Simulation summary

- Zr5O2N5 (C2/m): DFT-r2SCAN net spin moment 0.00 μ_B/atom
- CuS8Zr4 (#156): DFT-r2SCAN net spin moment 0.00 μ_B/atom
- Ba6Ca7 (#166): DFT-PBEsol net spin moment 0.00 μ_B/atom
- Be2MgSe3 (#36): DFT-HSE06 net spin moment 0.00 μ_B/atom
- Yb3PbO (Pm-3m): DFT-r2SCAN net spin moment 0.00 μ_B/atom
- Fe2Ge2Pr (#139): DFT-r2SCAN (remark: 4f moments left out) net spin moment 1.08 μ_B/atom; vs measured: saturation moment per atom 0.6 μB (in a saturating field, along c, 2 K, SQUID magnetisation at 55 kOe)
- LaNiO6RuSr (#7): DFT-r2SCAN net spin moment 0.00 μ_B/atom
- BiMoO4 (Pnna): r2SCAN+rVV10 (remark: the magnetic order is undecided) net spin moment 0.15 μ_B/atom
- LaMo6Se8 (R-3): DFT-r2SCAN (remark: the magnetic order is undecided) net spin moment 0.05 μ_B/atom
- Nb3Te (Pm-3n): r2SCAN+rVV10 net spin moment 0.00 μ_B/atom
- CdHf6N4 (#63): DFT-r2SCAN net spin moment 0.00 μ_B/atom
- Li17O36RhTa18 (#164): HSEsol (remark: the magnetic order is undecided) net spin moment 0.03 μ_B/atom
- Al4CaIrSi2 (#123): DFT-r2SCAN net spin moment 0.00 μ_B/atom
- CaGd2Ni2Sn7 (#65): DFT-r2SCAN net spin moment 0.00 μ_B/atom
- In3Se2Te2 (#164): r2SCAN+rVV10 net spin moment 0.00 μ_B/atom
- PbMg12Cd3Te16 (I-43m): HSEsol net spin moment 0.00 μ_B/atom
- In2SbSe (I41/amd): DFT-r2SCAN net spin moment 0.00 μ_B/atom
- B4Rh5 (#194): DFT-r2SCAN net spin moment 0.00 μ_B/atom
- Ge3V5 (#140): DFT-r2SCAN net spin moment 0.00 μ_B/atom
- cubic Laves phase Al2Dy: DFT-r2SCAN (remark: 4f moments left out) net spin moment 0.00 μ_B/atom; vs measured: saturation moment per atom 3.317 μB (2 K, SQUID magnetometry)
- AsCa3N (#221): DFT-r2SCAN net spin moment 0.00 μ_B/atom
- Ca12Fe4Al4Zr7GeSi4O48 (P1): r2SCAN+U net spin moment 0.00 μ_B/atom
- As3Ge2Li (#9): r2SCAN+rVV10 net spin moment 0.00 μ_B/atom
- CoGa5Ti (#123): r2SCAN+rVV10 net spin moment 0.00 μ_B/atom